Computed values

compound & symmetry & case & method & remark & E_form [eV atom⁻¹] & observed \\
\hline
BiSb (bismuth antimonide) & P4/mmm, #123 & input structure in space group P4/mmm & WC & doubtful: it includes the strain energy of another functional's geometry & 0.05 & - \\
CuLi2As & Fm-3m, #225 & - & DFT (PBE) & - & -0.34 & - \\
Fe8WMoHf2 & P3m1, #156 & - & DFT (r2SCAN) & doubtful: it includes the strain energy of another functional's geometry & 0.09 & - \\
EuZrGeO5 & P-1 & - & PBE+U & - & -3.17 & - \\
Cd3Mg2O5 & R3m, #160 & - & DFT (PBE) & - & -1.61 & - \\
CdNiTi & P-62m, #189 & - & DFT (r2SCAN) & - & -0.07 & - \\
K2NiF4-type RuBa2O4 & I4/mmm, #139 & - & DFT (PBE) & - & -2.02 & - \\
Ru4Ge3C & R3 & - & DFT (r2SCAN) & doubtful: it includes the strain energy of another functional's geometry & 0.06 & - \\
Al6GaYO12 & P1, #1 & - & DFT (PBE) & - & -2.83 & - \\
AgMg & Cmcm, #63 & - & DFT (PBEsol) & - & -0.18 & AgMg (Pm-3m): formation enthalpy -0.1912 eV/atom (273 K, tin solution calorimetry) \\
Sr2NbSnO6 & P4/mmm & - & DFT (r2SCAN) & doubtful: it includes the strain energy of another functional's geometry & -2.71 & - \\
Ge4Si3C & Pm, #6 & - & DFT (PBE) & - & 0.30 & - \\
Y2HfTiO7 & C2/m & C2/m order with 100% unlike pairs & MACE-MPA-0 (machine-learned potential) & - & -3.58 & - \\
Nb4Ta3ZrN8 & P3m1, #156 & - & DFT (PBE) & - & -1.18 & - \\
Mo2Nb2Se5Te3 & Pm, #6 & - & PBE+D3(BJ) & - & -0.59 & - \\
ReMoS4 & P-6m2, #187 & - & DFT (LDA) & doubtful: it includes the strain energy of another functional's geometry & -0.76 & - \\